Simulation summary

We ran r2SCAN+D3(BJ) on C10H7F2N3O (space group P-1, #2) (1 GPa) and found that its V/N is 9 A^3/atom. In experiments on C10H7F2N3O (P-1) at ambient pressure, the volume is 10.66 Å³/atom (294 K, diffraction).

When TcTlCsFCl5 (space group Imm2, #44) is calculated with DFT-LDA, the N(E) within ~0.4 eV of E_F is 0.886 states/eV per atom.

We ran HSE06 hybrid DFT on SnZnLu (space group P63/mmc, #194) (remark: doubtful: it includes the strain energy of another functional's geometry) and found that its formation energy per atom is -0.5 eV/atom.

When AlGaCa (space group P63/mmc, #194) is calculated with r2SCAN meta-GGA (remark: doubtful: it relaxed to a cell whose proportions differ from the given one's by over 8%), the N(E) within ~0.4 eV of E_F is 0.404 states/eV per atom.

When BiIn2LaSe4 (space group P2/m, #10) is calculated with LAK, the V/N is 33 A^3/atom.

We ran r2SCAN meta-GGA on AlIrO4 (space group I41md, #109) (2.5 GPa) and found that its V/N is 10 A^3/atom.

We ran HSE06+D3 on C22F14 (space group C2/m) (at 2 GPa) and found that its calculated band gap is 3.0 eV. As measured, C22F14 (P21/c) has an optical gap of 1.78 eV (film, spectroscopic ellipsometry).

We ran SevenNet-0 (machine-learned potential) on AlCd3Pt4 (space group I4/mmm, #139) and found that its elastic modulus C44 is 36.72 GPa, its VRH Poisson's ratio is 0.449, its longitudinal sound velocity v_l (polycrystalline) is 3.507 km/s, its S-wave velocity of the polycrystalline material is 1.067 km/s and its Debye temperature from elastic constants is 140.9 K.

We ran LDA (VWN) on Ga2Co2Lu (space group I4/mmm, #139) and found that its N(E) within ~0.2 eV of E_F is 0.538 states/eV per atom.

When Hf2PbSrO6 (space group Pmma, #51) (ordering with Pmma symmetry, 67% of pairs unlike) is calculated with HSE06 hybrid DFT, the median photon energy hν for optical transitions is 8.389 eV.

We ran HSE06@PBE on ordered Mo0.5W0.5O3 (space group P4mm, #99) (-2.4% strain applied along the [110] axis) and found that its calculated band gap is 1.4 eV.

We ran DFT-LDA on KZnInCl6 (space group P312) (remark: doubtful: it includes the strain energy of another functional's geometry) and found that its formation energy per atom is -1.5 eV/atom.

We ran HSEsol on MoMn3O6 (space group R-3, #148) and found that its absorption edge at α = 10 μm⁻¹ is 1.406 eV, its 193 nm refractive index is 1.915 and its absorption index k at 193 nm is 0.809.

When LaScPtCoZn4 (space group Amm2) is calculated with PET-OMat-S (machine-learned potential), the lowest zone-center optical phonon frequency (negative if imaginary) is 66.52 cm⁻¹.

When β-plutonium sesquioxide is calculated with TM, the V/N is 14 A^3/atom. In the lab, Pu2O3 (P-3m1) shows a volume of 15.21 Å³/atom (diffraction).

We ran DFT-LDA on Mg3SSe2 (space group P3m1, #156) and found that its harmonic mean of the directional hole effective masses is 0.738 m₀.

When CdZn5GeO8 (space group Immm, #71) is calculated with DFT (PBEsol), the conduction-band effective mass is 0.20 m₀.

We ran DFT (PBEsol) on CeAu2Sn2 (space group I4/mmm) and found that its V/N is 24 A^3/atom.

When BAl3P3As (space group P3m1, #156) is calculated with PBEsol+D3(BJ), the V/N is 18 A^3/atom.

When In3Al2P5 (space group R3m) (-3% biaxial strain in the (11-20) plane) is calculated with optPBE-vdW, the conduction-band effective mass is 0.41 m₀.

We ran PET-OMAD-S (machine-learned potential) on Al5GaInSb7 (space group R3m, #160) and found that its elastic modulus C44 is 23.55 GPa, its VRH Poisson's ratio is 0.267, its empirical Vickers hardness estimate is 4.065 GPa, its longitudinal sound velocity v_l (polycrystalline) is 4.257 km/s, its S-wave velocity of the polycrystalline material is 2.402 km/s and its Debye temperature from elastic constants is 256.6 K.

We ran HSE06 hybrid DFT on CrCs3O8 (space group I-42m, #121) and found that its magnetic moment per atom is 0.1 Bohr magnetons per atom.

When D019 Ti3Sn (space group P63/mmc) (-2% biaxial strain in the (0001) plane) is calculated with DFT (PBEsol), the strain-induced change in total energy is 12.00 meV per atom and the avg. in-plane stress (+ = tension) is -5.458 GPa.

We ran DFT (PBEsol) on Ga2Zn4La (space group Cmmm, #65) (10 GPa) and found that its N(E) within ~0.2 eV of E_F is 0.276 states/eV per atom.

We ran HSE06 hybrid DFT on CoNbTaTi (space group F-43m, #216) (remark: doubtful: a missing or small moment may come from starting with too little spin, or none) and found that its V/N is 15 A^3/atom.

When MoCu6O8 (space group Pm-3, #200) ([110] axis strained by -3.6%, remaining dimensions unchanged) is calculated with r2SCAN meta-GGA, the average nearest-neighbour interatomic distance is 1.925 angstrom, the distance from molybdenum to the closest atom in its first coordination shell is 2.128 angstrom and the d_max from Mo to its first coordination shell is 2.147 angstrom.

When α-oxygen (space group C2/m, #12) (starting from the C2/c structure) is calculated with DD-RSH-CAM, the largest local magnetic moment (spin contribution) is 0.720 μB.

When Ni2UB2C (space group I4/mmm, #139) is calculated with DFT (PBEsol), the unit-cell parameter a is 3.447 angstrom, the unit-cell edge length c is 10.47 angstrom, the volumetric mass density is 10.39 g cm⁻³ and the average nearest-neighbour interatomic distance is 1.843 angstrom.

We ran DFT (PBEsol) on In3AuPt2Gd3 (space group P-62m, #189) (at the lattice parameters of La3Pt2AuIn3) and found that its K_0 is 68 GPa.

We ran r2SCAN meta-GGA on TaYMg2O6 (space group R3, #146) and found that its volumetric mass density is 5.935 g cm⁻³, its average nearest-neighbour interatomic distance is 2.011 angstrom, its unit-cell parameter a is 5.305 angstrom, its unit-cell edge length c is 14.28 angstrom and its average distance from the Y site to its 6 nearest neighbors is 2.276 angstrom.

When SnMg2SiN4 (space group I-42m, #121) (3 GPa) is calculated with HSE06 hybrid DFT, the V/N is 12 A^3/atom.

When La3TiSb5 (space group P63/mcm) (-2% uniaxial strain along [11-20]) is calculated with PET-OMAD-S (machine-learned potential), the strain-induced change in total energy is 1.979 meV per atom and the σ_uniaxial (tensile > 0) is -1.275 GPa.